Calculated properties

We ran DFT (PBEsol) on rock-salt barium selenide (Fm-3m) and found that its volume is 35.1 Å³ per atom. Experimentally, it has a volume of 35.94 Å³/atom (diffraction).
We ran r2SCAN meta-GGA on C2 Si1 Ti1 (Cm) (pressurized to 6 GPa) and found that its volume is 11.4 Å³ per atom.
When bromellite (beryllium oxide) is calculated with PET-OMat-S (machine-learned potential), the volume is 7.1 Å³ per atom. When BeO (P63mc) is measured, the volume is 6.90 Å³/atom (diffraction).
We ran SevenNet-l3i5 (machine-learned potential) on FeCoNi2 (R-3m) (-1% biaxial strain in the (0001) plane) and found that its volume is 10.7 Å³ per atom.
When InNbO4 (indium niobate) (I4_1md) (pressurized to 15 GPa) is calculated with PET-OMAD-S (machine-learned potential), the volume is 11.5 Å³ per atom. In experiments on InNbO4 (P2/c) at ambient pressure, the volume is 11.96 Å³/atom (diffraction).
We ran MACE-MPA-0 (machine-learned potential) on C1 Si7 (C2/m) ((001) in-plane biaxial strain of +1.5%) and found that its volume is 18.0 Å³ per atom.
We ran PBE+D3(BJ) on Hf1 S1 Se3 Ta1 (P3m1) and found that its volume is 21.8 Å³ per atom.
We ran r2SCAN+D3(BJ) on Hg1 Li1 P1 (F-43m) and found that its volume is 18.6 Å³ per atom.